First-principles data

r2SCAN+rVV10 gives the (11-20) surface of CrN [P-6m2] (8.0 Å film) a density of states N(E) averaged over approximately EF ± 0.2 eV of 0.292 states/eV per atom, a spin polarization around the Fermi energy of 58.56 % and a largest local spin magnetic moment μ_spin of 2.317 μ_B.
PBE+D3 predicts that P_N in wurtzite BN (substitution level 1/18) (remark: doubtful: it includes the strain energy of another functional's geometry) has an energy of substitution of 6.3 eV.
r2SCAN meta-GGA gives the (001) surface of cubic CoSbS [P213, #198] (d_slab = 11.5 Å) (remark: doubtful: it includes the strain energy of another functional's geometry) a surface formation energy of 1.0 J/m2.
DFT-LDA predicts that Mn3Al [Fm-3m] (remark: not the ground state; doubtful: it includes the strain energy of another functional's geometry) has an enthalpy of formation of 0.0 eV atom⁻¹.
BLYP gives neutral V_F in tetragonal CaCrF4 [I4/mcm, #140] (relative to the pure elements, supercell of 24 atoms) (remark: doubtful: it includes the strain energy of another functional's geometry) a formation enthalpy of 5.7 eV.
DFT (PBE) gives Mg5Al2Zn [Amm2] a volume per atom of 20 Å³ per atom.
TPSS gives neutral V_Cu in tetragonal RhCuAl4 [I422, #97] (relative to the pure elements, supercell of 24 atoms) (remark: doubtful: it includes the strain energy of another functional's geometry) a formation enthalpy of 1.3 eV.
WC predicts that F_N (site 4 of 6) in trigonal HfZrTiN3 [P3m1, #156] (dopant: F, 16.7%) has a density of states N(E) averaged over approximately EF ± 0.4 eV of 0.442 states/eV per atom.
DFT-LDA predicts that 1T-TaSe2 [P-3m1, #164] ((0001) biaxial strain, ε∥ = -3%) has a density of states N(E) averaged over approximately EF ± 0.4 eV of 0.436 states/eV per atom.
RPBE gives the (001) surface of anti-rutile Ti2N (d_slab = 6.1 Å) a work function φ of 2.5 eV.
DFT (PBEsol) predicts that neutral Co_Zr in cubic ZrCo2 [Fd-3m, #227] (simulation box of 24 atoms) (remark: doubtful) has a M_tot per cell of 8.387 μ_B.
PBE+D3(BJ) gives a two-dimensional crystal of monoclinic Bi2InSbTe3Se3 [Cm, #8] (1L) an enthalpy of formation of -0.2 eV atom⁻¹.
revPBE+D3(BJ) predicts that the (111) surface of cubic LuIn3 [Pm-3m, #221] (d_slab = 5.2 Å) (remark: doubtful) has a density of states N(E) averaged over approximately EF ± 0.2 eV of 0.793 states/eV per atom.
PET-MAD-S 1.6 (machine-learned potential) predicts that trigonal TiWN [P3m1, #156] has an enthalpy of formation of -0.9 eV atom⁻¹.
Experimentally, AlTaO4 (Pbcn) has a volume of 10.06 Å³/atom (diffraction). r2SCAN meta-GGA predicts that alumotantite (AlTaO4) has a volume per atom of 10 Å³ per atom.
DFT (PBE) predicts that rhombohedral Zn2HfGeO6 [R3, #146] has a harmonic mean of the directional hole effective masses of 3.613 m_0.
r2SCAN meta-GGA gives Cu substituting for Pt in Mo6IrPt [Pm-3] (1 in 4) (remark: doubtful: it includes the strain energy of another functional's geometry) an energy of substitution of 0.8 eV.
DFT (PBEsol) predicts that monoclinic In2Ga2PAs2Sb [Pm, #6] has an enthalpy of mixing ΔH_mix from the Pm end members Ga4PAs2Sb and In4PAs2Sb of 18.23 meV atom⁻¹.
r2SCAN meta-GGA predicts that a two-dimensional crystal of Janus SnSSe [P3m1, #156] (5 layers thick) (remark: doubtful) has an E_vac − E_CBM of 5.1 eV.
r2SCAN meta-GGA predicts that Ir_Pd in hexagonal Mg2Pd3O8 [P63mc, #186] (substitution level 1/6) (remark: doubtful) has a M_tot per cell of 1 μ_B and a largest local spin magnetic moment μ_spin of 0.424 μ_B.
DFT (PBE) predicts that tetragonal CaSn3Se2S2 [P4/mmm, #123] has an enthalpy of formation of -0.8 eV atom⁻¹.
DFT (PBE) gives the (11-20) surface of rhombohedral Al4PAsSb2 [R3m, #160] (d_slab = 8.4 Å) an E_vac − E_CBM of 4.2 eV.
DFT (PBE) gives the (11-20) surface of InGaSb2 [P3m1] (6.8 Å film) an E_vac − E_CBM of 4.3 eV.
AM05 predicts that Pb substituting for Ti in a sheet of TiCl3 (1 in 8) has a work function φ of 5.2 eV.